First-principles data

Calculations on Ti$_2$Si$_3$C$_5$ [R3m] with r²SCAN yield a formation energy of -0.30 eV per atom. With rev-vdW-DF2, we obtain for CaAuSi3 [I4mm] (on the lattice of CaCuSi3) a density of states within about 0.2 eV of the Fermi level of 0.241 states/eV per atom. With PBEsol+U, we obtain for ZnB2O4 [C2/c] (remark: without LO-TO splitting) a highest zone-center phonon of 1125 cm⁻¹. Calculations on Ca$_4$CoCuAg$_2$N$_2$ [I4/mmm] with SevenNet-l3i5 (machine-learned potential) yield a lowest optical phonon at the zone centre (negative if imaginary) of 38.45 cm⁻¹. With PET-OMat-S (machine-learned potential), we obtain for GaAl$_2$Sb$_3$ [Imm2] a volume of 30.2 Å³ per atom. Calculations on HfPtS$_2$Se$_2$ [C2/m] with rVV10 yield a shear modulus (Hill average) of 19.97 GPa, a Young's modulus (Hill average) of 50.47 GPa and a Poisson's ratio (Hill average) of 0.264. With TPSS, we obtain for LiHfPdGa [F$\bar{4}$3m] a hole mass (harmonic mean over directions) of 0.560 m_e. Calculations on AlB2-type magnesium diboride (+3% [11$\bar{2}$0] uniaxial strain, lateral dimensions fixed) with HSE yield a calculated band gap of 0.00 eV. As measured, unstrained MgB2 (P6/mmm) has a band gap of 0 eV (a metal, no gap). With GGA-PBEsol, we obtain for Ba4SrTe5 [I4/mmm] a bulk modulus of 33 GPa. Calculations on Pb$_4$SSe$_2$Te [P$\bar{4}$m2] with GGA-PBEsol yield a hole mass (harmonic mean over directions) of 0.486 m_e. With GGA-PBEsol, we obtain for ScNbO$_4$ (scandium niobate) [I4$_1$/a] an electron effective mass of 1.77 electron masses. With GGA-PBEsol, we obtain for MgCd$_2$ZnSO$_3$ [Pm] a longitudinal speed of sound in a polycrystal of 4.985 km/s, a transverse speed of sound in a polycrystal of 2.154 km/s and an elastic Debye temperature of 290.1 K.